Simulation summary

crystal, symmetry, system, theory, remark, result, experimental value
In₂Ga₂TiN₅, R3m, at the lattice parameters of In₂Ga₂AlN₅, TASK, -, average DOS within approximately ±0.2 eV of the Fermi level 0.071 states/eV per atom; DOS spin polarization near E_F 47.54 %; largest single-site spin moment (m_max) 0.625 Bohr magnetons, -
Ta2MnRu, Fm-3m, -, PBEsol, -, "C44 87.36 GPa; polycrystalline Poisson's ratio ν (Hill average) 0.362; longitudinal wave velocity of the polycrystalline aggregate 5.058 km/s; speed of sound (shear waves, polycrystal) 2.350 km/s; Debye temperature (elastic) 321.6 K", -
Fr₂Tl₂I₃Br, Pm, +2% uniaxial strain parallel to [001], rVV10, -, volume per atom 48.7 Å³ per atom, -
Ba₂YSbO₆, Fm3̄m, at the lattice parameters of Ba₂ScSbO₆, HSE06, -, theoretical minimum vertical band gap 6.444 eV, -
ZrAuSn2, P4/mmm, -, PET-MAD-S 1.6 (machine-learned potential), -, Voigt–Reuss–Hill shear modulus 37.29 GPa; VRH Young's modulus 98.69 GPa; C11 124.0 GPa; C12 96.19 GPa; C13 61.73 GPa; C33 151.0 GPa, -
HfO2, P42/nmc, -, AK13, -, average high-frequency dielectric constant 4.575; static refractive index n(0) averaged over directions 2.139; birefringence (n_e − n_o) -0.103, "HfO2 (phase not stated): electronic permittivity = 4 (from refractive index squared), refractive index = 1.95 (infrared)"
Sc₃Ru₃Ge₂Si, P6̄2m, -, PBEsol, -, bulk modulus 165 GPa, -
HfTi₂S₃, P6̄2c, -, r²SCAN, -, E_f -1.68 eV atom⁻¹, -
ordered Sc₀.₅Al₀.₅N, R3m, -, PET-OMAD-S (machine-learned potential), -, "lowest ω_opt(Γ) (< 0 if imaginary) 164.6 cm^-1; directionally averaged lattice thermal conductivity κ_L at 300 K 81.51 W/mK; κ_L (⊥ c, 300 K) 95.71 W/mK; lattice thermal conductivity κ_L along c at 300 K 53.09 W/mK; directionally averaged lattice thermal conductivity at 300 K without isotope scattering 81.57 W/mK", -
La₂Cu₂GeSn, P6̄m2, -, HSEsol, -, average DOS within approximately ±0.2 eV of the Fermi level 0.249 states/eV per atom, -
RbCrSe₂, R3m, -, PBEsol, without LO-TO splitting, maximum zone-center phonon frequency (no LO-TO splitting) 258 cm^-1, -
ScPtPdIn, F4̄3m, -, HSE12, -, average DOS within approximately ±0.2 eV of the Fermi level 0.345 states/eV per atom; mean carrier speed at the Fermi energy 9.222 10⁵ m/s, -
Ba2TlVO6, Fm-3m, -, HSE06, doubtful: two programs disagree under PBEsol, lowest ω_opt(Γ) (< 0 if imaginary) 46.60 cm^-1, -
InGa₅N₃As₃, P3m1, -, PBEsol, -, lowest ω_opt(Γ) (< 0 if imaginary) 16.71 cm^-1, -
PdPt₇Si₄, I4̄2m, -, r²SCAN, -, theoretical band gap 0.00 eV, -
Nb3Au, Pm-3n, +1.5% biaxial strain in the (111) plane, LDA, -, volume per atom 17.4 Å³ per atom, unstrained Nb3Au (Pm-3n): volume = 17.73 Å³/atom (diffraction)
Rb2GeCl2Br4, C2/m, -, PBEsol, -, electron effective mass 0.38 m0, -
CuPd₃Ni₄, R3̄m, -, r²SCAN, -, volume per atom 12.6 Å³ per atom, -
Mg₂Co₃Ga, R3̄m, -, SevenNet-l3i5 (machine-learned potential), without LO-TO splitting, maximum zone-center phonon frequency (no LO-TO splitting) 316 cm^-1, -
SrAg₅, F4̄3m, at the lattice parameters of LaAg₅, vdW-DF-cx, -, theoretical band gap 0.00 eV, -
CdSiBi2, I-42d, -1% uniaxial strain along [100], LDA, without LO-TO splitting, maximum zone-center phonon frequency (no LO-TO splitting) 306 cm^-1, -
21R-silicon carbide, -, +3.6% axial strain along [11̄00] at fixed cross-section, PBEsol, -, static dielectric constant 10.8, unstrained SiC (phase not stated): static permittivity = 10 (at high frequency)
Ba₂PdAuP₂, P6̄m2, -, rev-vdW-DF2, -, Voigt–Reuss–Hill shear modulus 35.59 GPa; VRH Young's modulus 90.53 GPa; C11 127.0 GPa; C12 54.99 GPa; C13 33.95 GPa; C33 102.8 GPa, -
Cs₂P₂SO₅, Imm2, -2% (001) biaxial strain, HSE06, -, theoretical minimum vertical band gap 5.576 eV, -
ordered Ga₀.₅Al₀.₅Sb, R3m, at 4 gigapascals, HSE06, -, theoretical minimum vertical band gap 1.290 eV, -
ZrCuIn, F4̄3m, -, r²SCAN, -, E_f -0.33 eV atom⁻¹, -
YRu₂AlSi, I4mm, -, HSE06, doubtful: it includes the strain energy of another functional's geometry, E_f -0.86 eV atom⁻¹, -
Cs₄HgP₂, R3̄m, -, LDA, -, volume per atom 40.7 Å³ per atom, -
Mg2CuSn, P4/mmm, on the lattice of Mg2AuSn, r²SCAN, -, average DOS within approximately ±0.2 eV of the Fermi level 0.326 states/eV per atom; orientationally averaged unscreened plasma frequency 8.471 eV; basal-plane Drude plasma energy ħω_p 8.664 eV; Drude plasma energy ħω_p along the c axis 8.069 eV; direction-averaged ρλ 9.274 10⁻¹⁶ Ω m²; ab-plane ρ × λ 9.029 10⁻¹⁶ Ω m², -
LaIr, C2/m, -, PBEsol, -, volume per atom 29.3 Å³ per atom, -
WCo₂Ni, I4/mmm, -, PBEsol, -, E_f -0.08 eV atom⁻¹, -
Li₂CuAs, P6₃/mmc, -, PBEsol, -, electrical resistivity at 300 K 24.6 μΩ cm, -